DFT results

formula  space group  case  theory  remark  result  measured
aluminum titanate (Al2TiO5)  Pnnm, No. 58  +3% isotropic strain within the (010) plane  r²SCAN  -  mean electron mass 2.38 electron masses  -
GaBSb2  R3m, No. 160  -  PBEsol  -  density 5.878 g/cm³; mean distance to the nearest neighbour 2.371 Å; lattice constant a 3.987 Å; lattice constant c 19.95 Å; mean distance from the Ga site to its 4 nearest neighbours 2.559 Å  -
Ni3Sn4  C2/m  -  MACE-MPA-0 (machine-learned potential)  -  volume 18.3 Å³ per atom  volume 17.86 Å³/atom (diffraction)
MgBeSi2As4  I-4  -3% biaxial strain in the (001) plane, other dimensions held  PBEsol  doubtful  mean electron mass 0.38 electron masses  -
FeMnCo2Pt8  P-31m  -  MACE-MPA-0 (machine-learned potential)  -  lowest optical phonon at the zone centre (negative if imaginary) 55.66 cm⁻¹  -
ordered Hf1.5Zr0.5P2O  Amm2, No. 38  -  HSE06  -  density of states within about 0.2 eV of the Fermi level 0.101 states/eV per atom  -
ordered GaP0.5Sb0.5  P3m1, No. 156  ordered P3m1 structure with 38% unlike-atom pairs  SevenNet-0 (machine-learned potential)  -  energy of formation -0.22 eV per atom  -
CH2ClI  Pna21, No. 33  +1% isotropic strain within the (001) plane  HSE06+D3(BJ)  -  mean electron mass 1.33 electron masses  -